DFT results

Q: What does GGA-PBEsol give for VRhNi₂ in P4/mmm?
A: The elastic tensor component C33 is 376.0 GPa, the elastic tensor component C44 is 168.8 GPa, the Hill-averaged Poisson ratio is 0.284, the isotropic aggregate VP is 6.639 km s⁻¹, the transverse acoustic velocity vT in polycrystalline form is 3.645 km s⁻¹ and the θD from the mean sound velocity is 533.6 K.

Q: What does HSE06 give for a neutral vacant arsenic site in Ti₂NAs in R3m (28-atom cell, from the pure elements) (remark: doubtful: it includes the strain energy of another functional's geometry)?
A: The E_f is 2.50 eV.

Q: What does GGA-PBEsol give for a neutral Ga-on-Rh antisite in RhCoZnGa in F-43m (32-atom cell, from the pure elements) (remark: doubtful)?
A: The E_f is 1.39 eV.

Task: estimate the GGA-PBEsol result for the (110) facet of FePtCu in Imm2 (8.6 Å film).
Answer: WF 5.21 eV

Task: estimate the TM result for Ni₂AsPO₈ in Imm2 (remark: doubtful: it includes the strain energy of another functional's geometry).
Answer: enthalpy of formation -1.29 eV/atom

Task: estimate the r2SCAN+rVV10 result for Au substituting for Pt (site 1 of 3) in Sr2HfPt4Ge3 in C222 (1 in 12) (remark: doubtful: it includes the strain energy of another functional's geometry).
Answer: energy of substitution 0.79 eV

Task: estimate the r2SCAN+SOC result for the (100) facet of K₂Sn₃Te₅ in C2/m (13.6 Å film) (remark: doubtful: it includes the strain energy of another functional's geometry).
Answer: γ_surf 0.13 J/m2

Q: What does r²SCAN give for the (10-10) facet of CoPtCu₄ in P-3m1 (9.0 Å film)?
A: The mean NN distance is 2.467 Å, the film thickness measured between the outermost atomic centers is 7.954 Å and the minimum nearest-neighbour distance is 2.362 Å.

Task: estimate the GGA-PBEsol result for the (110) facet of RhPdZnGa in F-43m (17.0 Å film).
Answer: WF 4.95 eV

Task: estimate the r²SCAN result for Hf substituting for In in MgInAlTe4 in I-4 (1 in 5).
Answer: energy of substitution 0.48 eV

Task: estimate the r²SCAN result for Y₂Pd₆In in P-3m1.
Answer: enthalpy of formation -0.77 eV/atom

Task: estimate the GGA-PBEsol result for a cobalt dopant on a palladium site (next to 4 Cr and 8 Pd) in CrPd₆Ga in P4/mmm (1 in 24).
Answer: near-Fermi-level density of states (DOS, window half-width ≈ 0.4 eV) 0.951 states/eV per atom, spin polarization P close to the Fermi level 32.64 %, net magnetic moment of the simulation cell (spin only) 11.83 μB and maximum local spin moment 2.469 μB

Task: estimate the GGA-PBEsol result for TiV4Pt5 in P4/mmm.
Answer: elastic tensor component C33 451.3 GPa, elastic tensor component C44 164.1 GPa, Hill-averaged Poisson ratio 0.264, isotropic aggregate VP 5.585 km s⁻¹, transverse acoustic velocity vT in polycrystalline form 3.161 km s⁻¹ and θD from the mean sound velocity 434.3 K

Task: estimate the HSE06 result for the (11-20) facet of Ag₃Cu₂Al₃ in P3m1 (4.3 Å film) (remark: doubtful).
Answer: WF 4.37 eV

Task: estimate the HSE06 result for SrPt₂CuGa in I-4m2.
Answer: near-Fermi-level density of states (DOS, window half-width ≈ 0.2 eV) 0.325 states/eV per atom

Q: What does BEEF-vdW give for the (001) facet of La₃Ni₃Ge₂ in Cmcm (7.9 Å film)?
A: The near-Fermi-level density of states (DOS, window half-width ≈ 0.2 eV) is 0.974 states/eV per atom.

Q: What does GGA-PBEsol give for a neutral vacant tin site (site 1 of 2) in AuSn₂Sb in R3m (28-atom cell)?
A: The average outward displacement of the defect's nearest neighbors is -0.740 Å and the maximum host-atom displacement Δr_max is 1.125 Å.

Task: estimate the GGA-PBEsol result for the (110) surface of Ni5Cu in P4/mmm (3.5 Å film).
Answer: γ_surf 2.50 J/m2

Q: What does PET-OMat-S (machine-learned potential) give for Ag4Au5Cu in P2/m (remark: doubtful: the cell and its end members may not have kept one structure)?
A: The energy relative to the composition-weighted average of Ag₉Cu and Au₉Cu in their P2/m forms is -69.40 meV per atom.

Task: estimate the r²SCAN result for Zr substituting for Sc in ScO2 in C2/m (1 in 8) (remark: doubtful).
Answer: energy of substitution 0.87 eV

Q: What does HSE06 give for CoNiCu₃ in Cm?
A: The calculated band gap is 0.00 eV.

In the lab, Cd0.5Zn0.5S0.5Se0.5 (wurtzite, P63mc) shows a band gap of 2.43 eV (film, 300 K, optical transmission).
Q: What does HSE06 give for the (100) surface of CdZnSSe in Pmn21 (4.0 Å film)?
A: The calculated lowest direct band-gap energy E_dir is 3.502 eV.

Task: estimate the r²SCAN result for the (110) surface of TiPdZnAl in F-43m (8.7 Å film).
Answer: WF 4.55 eV

Q: What does r²SCAN give for a neutral vacant nitrogen site in NaBa₃N in P6₃/mmc (30-atom cell)?
A: The average outward displacement of the defect's nearest neighbors is 0.244 Å and the maximum host-atom displacement Δr_max is 0.252 Å.

Q: What does MS-PBEl give for the (111) facet of AuCu3-type uranium trialuminide (12.2 Å film) (remark: not the ground state)?
A: The maximum local spin moment is 2.279 μB.

Task: estimate the HSE06 result for the (001) facet of LaBiO₄ in C2/c (8.3 Å film).
Answer: calculated band gap 2.36 eV

Task: estimate the PET-OMAD-S (machine-learned potential) result for the (110) facet of Ti₃WRu₂ in P4/mmm (4.3 Å film).
Answer: γ_surf 2.38 J/m2

Q: What does r²SCAN give for the (101) facet of HfTaC₂ in P4/nmm (9.0 Å film)?
A: The calculated band gap is 0.00 eV.

Task: estimate the PBEsol+D3(BJ) result for the (11-20) facet of MgBeSe₂ in P3m1 (11.6 Å film).
Answer: conduction band minimum below the vacuum level 2.97 eV

Q: What does HSE06 give for Ga₂AlAsSb₂ in P2?
A: The calculated largest spacing between adjacent energy levels near the Fermi level is 0.972 eV and the calculated energy gap between occupied and unoccupied states is 0.972 eV.

Q: What does HSE06 give for a neutral interstitial hydrogen atom in lithium hexafluorostannate in P4₂/mnm (36-atom cell)?
A: The calculated largest spacing between adjacent energy levels near the Fermi level is 5.549 eV and the calculated energy gap between occupied and unoccupied states is 0.000 eV.

Task: estimate the BEEF-vdW result for the (10-10) facet of Ti₃IrCo₂ in P-3m1 (3.7 Å film).
Answer: near-Fermi-level density of states (DOS, window half-width ≈ 0.2 eV) 0.892 states/eV per atom and maximum local spin moment 0.001 μB